GaV2C MAX phase | HISS | theoretical band gap: 0.00 eV
PdCsO6I(11-20) slab (P312, trigonal), thickness t = 7.7 Å | DFT-r2SCAN | theoretical band gap: 0.43 eV
Sc4NiCu2Ga intermetallic (R-3m, rhombohedral) | DFT-HSE06 | theoretical band gap: 0.00 eV
PtTeCl2 (P-1, triclinic), two-dimensional crystal, 4-layer stack | DFT-HSE06 | theoretical band gap: 1.93 eV
SrMgCdSbBi (Cm, monoclinic) | DFT-PBEsol | theoretical band gap: 0.24 eV
Ti3NSe (Cmcm) | mBEEF | theoretical band gap: 0.00 eV
KNa2P (potassium sodium phosphide) (Fm-3m, cubic), (1 1 0) face, thickness t = 10.1 Å | SCAN+rVV10 | theoretical band gap: 0.50 eV
NbCrSi (niobium chromium silicide) (P-62m, hexagonal), (10-10) face, thickness t = 11.4 Å | DFT-HSE06 | theoretical band gap: 0.00 eV
Ta2NbMo5 intermetallic (I4/mmm, tetragonal), (1 0 0) face, thickness t = 4.5 Å | DFT-r2SCAN | theoretical band gap: 0.00 eV
KBr2 (potassium bromide) (C2/m, monoclinic), (0 1 0) face, thickness t = 4.9 Å | HSEsol | theoretical band gap: 3.49 eV
tetragonal DyOCl | DFT-HSE06 | theoretical band gap: 5.14 eV; vs observed: optical gap 5.72 eV (tetragonal PbFCl-type, powder, diffuse reflectance spectroscopy)
ordered W0.1Mo0.9(1 0 1) slab (P4/mmm, tetragonal), thickness t = 9.2 Å | DFT-HSE06 | theoretical band gap: 0.00 eV
GaSc2Al2N5 (gallium scandium aluminum nitride) (C2/m, monoclinic) | PBE0 | theoretical band gap: 3.15 eV
AgInSn intermetallic (F-43m, cubic), (1 1 0) face, thickness t = 4.7 Å | DFT-PBEsol | theoretical band gap: 0.00 eV
Au3CuIn (P21/c), (110) surface, 8.7 Å film | DFT (LDA) | theoretical band gap: 0.00 eV
Ag3CuIn (Pnma), (100) surface, 3.5 Å film | DFT-HSE06 | theoretical band gap: 0.00 eV
CoNi2Al4 intermetallic (R-3m, rhombohedral) | DFT-r2SCAN | theoretical band gap: 0.00 eV
MnNi2S6 (manganese nickel sulfide) (C2/m, monoclinic) | DFT (LDA) | theoretical band gap: 0.00 eV
Sc3Te (scandium telluride) (Cmcm, orthorhombic) | LAK | theoretical band gap: 0.00 eV
Pt4Ag intermetallic (I4/m, tetragonal), (1 0 1) face, thickness t = 9.9 Å | HISS+SOC | theoretical band gap: 0.00 eV
MnPdTe2 (manganese palladium telluride) (R3m, rhombohedral) | DFT-HSE06 | theoretical band gap: 0.00 eV
GaIn4NAs4 (I-4, tetragonal) | HSE03 | theoretical band gap: 0.22 eV
Sr2NiCu3Si2 (strontium nickel copper silicide) (P3m1, trigonal), (11-20) face, thickness t = 4.1 Å | HSE03 | theoretical band gap: 0.00 eV
Sb6SSe3Te5 (Cm, monoclinic), two-dimensional crystal, 2-layer stack | HSE06+D3 | theoretical band gap: 0.74 eV